First-principles data

crystal, space group, case, theory, remark, result, experiment
InGa2AlAs4, Pmm2, -1.6% biaxial strain in the (001) plane, PET-OMAD-S (machine-learned potential), -, strain energy 3.448 meV/atom; mean biaxial stress (tension positive) -1.462 GPa, -
Eu2O2Se, P-3m1, -2% uniaxial strain along [11-20], SevenNet-l3i5 (machine-learned potential), -, strain energy 1.748 meV/atom; longitudinal stress in uniaxial tension (+) or compression (−) -1.426 GPa, -
MgBeSe2, "I-42d, no. 122", -, PBEsol, -, hole effective mass mh* harmonically averaged over directions 0.471 m_e; VRH shear modulus G 26.93 GPa; E_VRH 70.51 GPa; c11 93.78 GPa; c12 48.41 GPa, -
Li2CaI4, "C2/m, no. 12", -, PBEsol, -, V/N 35.2 A^3/atom, -
Rb2MgGeTe4, "I-42m, no. 121", biaxially strained by -0.8% in the (100) plane, LDA, -, V/N 32.4 A^3/atom, -
La2Ni2Zn, "C2/m, no. 12", -, AM05, -, N(E) within ~0.4 eV of EF 0.794 states/eV per atom, -
2H-SnS2, -, -, PBE0, -, calculated smallest direct gap 3.397 eV, smallest direct gap 2.88 eV (optical measurement)
CaMgGe, "Pnma, no. 62", -, PBEsol, -, V/N 22.7 A^3/atom, -
Bi2Ti4O11, C2/m, -, r2SCAN, -, formation energy -2.75 eV/atom, -
LiCuSc2Te4, I-42m, -, HSE12, -, calculated smallest direct gap 2.573 eV; VRH shear modulus G 8.80 GPa; E_VRH 24.33 GPa; c11 42.38 GPa; c12 32.24 GPa; c13 30.08 GPa, -
Pt4S2SeOTe4, "Cm, no. 8", -, r2SCAN+rVV10, -, N(E) within ~0.4 eV of EF 0.244 states/eV per atom; maximum phonon frequency at Γ (simulation cell) 338.7 cm-1; energy relative to the composition-weighted average of Pt2SSeTe2 and Pt2SOTe2 in their P3m1 forms 19.16 meV/atom, -
tetragonal SrHfO3, I4/mcm, +0.75% biaxial strain in the (110) plane, r2SCAN, without LO-TO splitting, maximum zone-center phonon frequency (no LO-TO splitting) 817 cm-1, -
Ca2HfZrP4, "P2/m, no. 10", -, LDA, -, N(E) within ~0.4 eV of EF 0.173 states/eV per atom, -
YCa2SbO6, R3, -, r2SCAN+D3(BJ), -, hole effective mass mh* harmonically averaged over directions 3.077 m_e, -
Ga2AlN2P, "P3m1, no. 156", -, PET-MAD-S 1.6 (machine-learned potential), without LO-TO splitting, maximum zone-center phonon frequency (no LO-TO splitting) 742 cm-1, -
Ti3VSi2, "Cmmm, no. 65", -, SCAN, doubtful: it includes the strain energy of another functional's geometry, formation energy -0.54 eV/atom, -
SrMgS2, "P4/mmm, no. 123", -, PET-OMAD-S (machine-learned potential), -, c44 29.66 GPa; polycrystalline Poisson's ratio ν (Hill average) 0.239; longitudinal sound velocity vl (polycrystalline) 5.859 km s⁻¹; isotropic aggregate VS 3.430 km s⁻¹; elastic Debye temperature θD 400.2 K, -
FeS, "P4/nmm, no. 129", -, r2SCAN, -, N(E) within ~0.2 eV of EF 0.449 states/eV per atom; average electron speed at the Fermi level 3.546 10⁵ m/s, -
HfCoCuAl, Pmm2, on the lattice of TiCoCuAl, PBEsol, -, average distance from each atom to its closest neighbor 2.373 Å; average of the 12 shortest interatomic distances from the Hf site 2.672 Å, -
ScZrSnC, "P63mc, no. 186", -, SOGGA, -, V/N 17.5 A^3/atom, -
MgGeP2O8, "C2/m, no. 12", -, PBEsol, -, calculated bandgap energy 3.42 eV, -
LuNiZn4, "P-6m2, no. 187", -, WC, -, N(E) within ~0.2 eV of EF 0.493 states/eV per atom, -
Yb2BiTe, R-3m, -, SevenNet-l3i5 (machine-learned potential), -, lowest optical-branch frequency at the BZ center (negative for an imaginary mode) 52.16 cm-1, -
InGaSb2Se2, "Pm, no. 6", -, HSE06+D3(BJ), -, V/N 29.4 A^3/atom, -